Simulation summary

formula, space group, system, lab value, method, remark, theoretical band gap [eV]
ordered Sn0.5Ge0.5Se0.25S0.5Te0.25, Pm, -, -, B3PW91, -, 1.1
TiSi, P63/mmc, -, "TiSi (Pnma): band gap 0 eV (metallic, no gap)", r2SCAN, -, 0.0
ordered Sc0.75Al0.25N, Pm-3m, -, -, HSE06, -, 1.4
Mg2Sn (10-10), P-62m, 14.6 Å slab, "bulk Mg2Sn (Fm-3m): band gap 0.33 eV (0 K, indirect)", AM05, -, 0.0
α-KHF2, I4/mcm, "(100) surface, 11.2 Å film", -, LDA, -, 6.8
ordered Ge0.5Si0.5O2, P21, -, -, HSE06@PBE, -, 5.9
Fe, -, "thin film exposing the (110) face, ca. 11 Å thick", -, r2SCAN, doubtful, 0.0
Ga2SeS, P3m1, "sheet, 3 layers", -, PBE+D3(BJ), -, 1.4
Ge2BiSbTe5 (010), Cm, 6.1 Å slab, -, LDA, -, 0.9
SiGe, C2/c, "(010) surface, 11.8 Å film, hydrogen-capped", "Si0.5Ge0.5 (alloy, amorphous): optical gap 1.45 eV (film, hydrogenated a-Si,Ge:H, about 50 at.% Ge, glow discharge, Tauc plot)", HSE06@PBE, -, 1.6
Al2CS (11-20), P3m1, 8.6 Å slab, -, HSE06@PBE, -, 2.2
TaWS4, Cm, -, -, PBE, -, 0.0
tetradymite-type Sb2SeTe2, R-3m, "sheet, 3 layers", "bulk Sb2SeTe2 (R-3m): band gap 0.34 eV (296 K, optical transmission)", HSE03, -, 0.4
L10 PdAu (110), -, 10.0 Å slab, -, PBE, -, 0.0
antiferrodistortive SrTiO3, -, -, "band gap 3.26 eV (perovskite, single crystal, 3 K, optical absorption)", HSE03, -, 3.0
TiGeO4 (001), P21/c, 7.4 Å slab, -, PBEsol, -, 1.9
ferroelectric orthorhombic HfO2 (100), -, 5.3 Å slab, bulk HfO2 (amorphous): band gap 5.7 eV (electron energy loss spectroscopy), HSE06@PBE, -, 5.9
InTe, R3m, "2D sheet, layer count 1", "InTe (P63/mmc): band gap 1.8 eV (film, 2 layers, scanning tunnelling spectroscopy)", PBE0@PBE, -, 2.9
ordered InAs0.8Sb0.2 (100), I-4m2, 4.4 Å slab, -, r2SCAN, -, 1.4
yellow TlI, -, "2D sheet, 3 monolayers", bulk TlI (Cmcm): band gap 2.8 eV, r2SCAN, -, 2.6
orthorhombic tridymite (SiO2), C2221, -, SiO2 (phase not stated): band gap 9.2 eV, PBE+D4, -, 6.3
Li2MgZrO4 (100), I-4m2, 4.2 Å slab, -, PBEsol, -, 3.9
χ-WCo3 (0001), -, 6.1 Å slab, -, AM05, -, 0.0
Hf2TiS3Se3, Cm, "2D sheet, 2 monolayers", -, rev-vdW-DF2, doubtful: the gap is so narrow that the bands may be crossed or inverted, 0.1